First-principles data

| Compound | Symmetry | System | expt. | Functional | Remark | Result |
|---|---|---|---|---|---|---|
| Al2Se3 (aluminum selenide) | I41md, tetragonal | - | Al2Se3 (α): band gap 3.1 eV | PBEsol | - | calculated bandgap 2.38 eV |
| stibnite Sb2S3 | Pnma | -1.5% biaxial strain in the (100) plane | unstrained Sb2S3 (Pnma): smallest direct gap 1.72 eV (single crystal, optical absorption) | HSE06+D3(BJ) | - | calculated min. direct gap 1.927 eV |
| Fe3AlGe2 | P6/mmm, hexagonal | spins antiparallel between neighbouring (0001) planes | - | rMS-RPBEl | - | density of states within about 0.4 eV of the Fermi energy 0.434 states/eV per atom; max. atomic spin moment m_s 1.737 Bohr magnetons |
| Mg6S5Se | C2/m | - | - | PBEsol | - | lowest ω_opt(Γ) (< 0 if imaginary) 128.1 cm⁻¹; average high-frequency dielectric constant 5.664; orientationally averaged refractive index in the long-wavelength limit 2.380 |
| Hf4VCrN4 | Cm, monoclinic | - | - | r²SCAN | - | density of states within about 0.2 eV of the Fermi energy 0.393 states/eV per atom |
| ordered TiW0.5Mo0.5Cr | C2/m, monoclinic | using the Zr2WCr2Mo cell parameters | - | OFR2 | - | calculated bandgap 0.00 eV |
| ScWN3 | C2/m, monoclinic | using the YWN3 cell parameters | - | PBEsol | - | hole effective mass (harmonic mean over directions) 1.107 m0 |
| HfZrVSe6 | R3, rhombohedral | - | - | r²SCAN+D3(BJ) | - | density of states within about 0.2 eV of the Fermi energy 0.364 states/eV per atom; spin polarization near the Fermi level 70.71 %; max. atomic spin moment m_s 1.468 Bohr magnetons |
| PbV2O6 (lead metavanadate) | P-31m, trigonal | - | PbV2O6 (Pnma): formation enthalpy -1842 kJ/mol, or -2.121 eV/atom (room-temperature solution calorimetry) | PBEsol | - | heat of formation -2.13 eV atom⁻¹ |
| WRu5Al4 | P4/mmm | - | - | PBEsol | without LO-TO splitting | top zone-centre optical mode 347 cm⁻¹ |
| Cd2ZnSSe2 | Cmc21, orthorhombic | -1.2% uniaxial strain parallel to [100] | - | PBEsol | - | conduction-band effective mass 0.09 m0 |
| BaAgBr6 | R-3m, rhombohedral | - | - | r²SCAN | - | density of states within about 0.2 eV of the Fermi energy 0.350 states/eV per atom |
| 15R-ZnS | R3m | +4.5% biaxial strain in the (0001) plane | unstrained ZnS (zincblende, F-43m): band gap 3.7 eV (300 K) | PBEsol | - | calculated min. direct gap 1.665 eV |
| SrSnS2 | Amm2, orthorhombic | - | - | rVV10 | - | lowest ω_opt(Γ) (< 0 if imaginary) -76.72 cm⁻¹ |
| Ba2AuO2I | R-3m, rhombohedral | - | - | HSE03 | - | calculated min. direct gap 3.222 eV |
| Nb2MoAl12 | Cm, monoclinic | -1% uniaxial strain parallel to [010] | - | r²SCAN | - | longest Mo bond length in the first coordination shell 2.844 Å; mean lateral strain ε_lat 0.232 % |
| Sr2AuAsO6 | C2/m, monoclinic | - | - | MACE-MPA-0 (machine-learned potential) | without LO-TO splitting | top zone-centre optical mode 641 cm⁻¹ |
| Bi2SiN2O2 | P-3m1, trigonal | - | - | mTASK | - | E_onset (α = 10 μm⁻¹) 3.265 eV; optical reflectance for 589 nm light 21.08 %; refractive index at a wavelength of 589 nm 2.697; absorption index k at 589 nm 0.009; refractive index at a wavelength of 193 nm 2.299; absorption index k at 193 nm 1.527 |
| Cd2Hf3O8 | C2/m | - | - | TPSS | doubtful: it includes the strain energy of another functional's geometry | heat of formation -2.74 eV atom⁻¹ |
| HfV2Te4 | Cm, monoclinic | - | - | LDA | - | max. atomic spin moment m_s 2.353 Bohr magnetons |
| W2MoSe6 | P-6m2, hexagonal | (0001)-plane biaxial strain: +0.75% | - | r²SCAN+D3(BJ) | - | average volume per atom 21.4 A^3/atom |
| CBr4N2S3 | Pna21 | - | - | r²SCAN+D3(BJ) | - | calculated min. direct gap 1.483 eV |
| La2NiAuGe4 | Amm2, orthorhombic | - | - | SevenNet-0 (machine-learned potential) | - | bulk modulus B_0 88 GPa |
| C5N4 | R3c, rhombohedral | (11-20)-plane biaxial strain: +2% | - | HSE12 | - | E_onset (α = 10 μm⁻¹) 8.380 eV; optical reflectance for 589 nm light 5.714 %; refractive index at a wavelength of 589 nm 1.628; absorption index k at 589 nm 0.000; refractive index at a wavelength of 193 nm 1.860; absorption index k at 193 nm 0.000 |
| Co5Ag3 | Pmm2, orthorhombic | - | - | PET-OMat-S (machine-learned potential) | - | heat of formation 0.38 eV atom⁻¹ |
| cubic Laves phase LaNi2 | - | - | - | PBEsol+DMFT | - | maximum long-time d-shell magnetic moment in the paramagnetic phase 0.038 Bohr magnetons; largest instantaneous d-shell magnetic moment 1.025 Bohr magnetons; mass enhancement factor 1.286 |
| NpIr2Si2 | P4/nmm | +2.25% uniaxial strain along [001], other dimensions held | - | HSE06 | not the ground state | density of states within about 0.2 eV of the Fermi energy 0.516 states/eV per atom; spin polarization near the Fermi level 15.96 %; max. atomic spin moment m_s 3.656 Bohr magnetons; E_strained − E_unstrained 7.677 meV per atom; uniaxial stress (tension positive) 6.364 GPa |
| Ta3NbRu3Co | Amm2 | +1.5% shear strain between [100] and [001] | - | r²SCAN | doubtful: the average over energy may be far from the value at the Fermi level itself, and can even change the other way | density of states within about 0.2 eV of the Fermi energy 0.809 states/eV per atom |
| SnSeTe | C2/m, monoclinic | - | - | WC | doubtful: the average over energy may be far from the value at the Fermi level itself, and can even change the other way | density of states within about 0.2 eV of the Fermi energy 0.443 states/eV per atom |
| NaCl-type barium oxide | - | strained +4.5% in shear between [001] and [110] | unstrained BaO (phase not stated): electron mass 0.59 m_e (600 K, Hall mobility) | GLLB-SC | doubtful | conduction-band effective mass 0.52 m0 |
| Li4MnVP3O12 | P1 | - | - | PBEsol+SOC | doubtful: the gap is so narrow that the bands may be crossed or inverted | calculated bandgap 0.07 eV |
| C10H12Cl2AuN4O2 | P-1, triclinic | - | - | rVV10 | - | average volume per atom 10.4 A^3/atom |